Calculated properties

Task: estimate the DFT (r2SCAN) result for ScNi5In2 (I4/mmm) (on the lattice of ScPd5In2).
Answer: calculated band gap 0.00 eV

Q: What does hybrid DFT (HSE06) give for Na2H4InO4I (P4/nmm)?
A: The calculated band gap is 4.42 eV.

Task: estimate the HSE12 result for ordered InP<sub>0.2</sub>As<sub>0.8</sub> (I-4) (at 3 GPa).
Answer: calculated band gap 1.09 eV

Task: estimate the hybrid DFT (HSE06) result for Pb2Cr3As2O2 (I-4m2) (-3% biaxial strain in the (001) plane) (remark: doubtful: it relaxed to a cell whose proportions differ from the given one's by over 8%).
Answer: calculated band gap 0.00 eV

Q: What does HSE12s give for SnSrSe<sub>3</sub> (Pm-3m)?
A: The calculated band gap is 0.00 eV.

Task: estimate the HSEsol result for AgRh<sub>7</sub> (Fm-3m) (+2.4% biaxial strain in the (001) plane).
Answer: calculated band gap 0.00 eV

Q: What does GW (G0W0 from r²SCAN) give for WGa<sub>3</sub>Sc<sub>3</sub>O<sub>12</sub> (R3) (on the lattice of Sc3In3WO12)?
A: The calculated band gap is 4.91 eV.

Q: What does DFT (PBEsol) give for TiSn<sub>2</sub>O<sub>4</sub> (P4<sub>2</sub>/mbc) (+3% uniaxial strain along [110], other dimensions held)?
A: The calculated band gap is 1.08 eV.
As measured, TiSn2O4 (P42/mbc) has an optical gap of 1.5 eV (roughly, the onset of the photovoltage, at an unstated temperature, by surface photovoltage spectroscopy, on a powder).

Q: What does hybrid DFT (HSE06) give for NbIrCuAl (P42/mmc)?
A: The calculated band gap is 0.00 eV.

Q: What does DFT (r2SCAN) give for CuLiPb<sub>2</sub>S<sub>2</sub>F<sub>2</sub> (P-4m2)?
A: The calculated band gap is 1.36 eV.

Task: estimate the DD-RSH-CAM+SOC result for AgScO<sub>2</sub> (P3m1).
Answer: calculated band gap 3.94 eV
As measured, AgScO2 (R-3m) has an optical gap of 3.8 eV (powder, diffuse reflectance).

Q: What does DFT (PBEsol) give for W<sub>7</sub>Ta (Cmmm)?
A: The calculated band gap is 0.00 eV.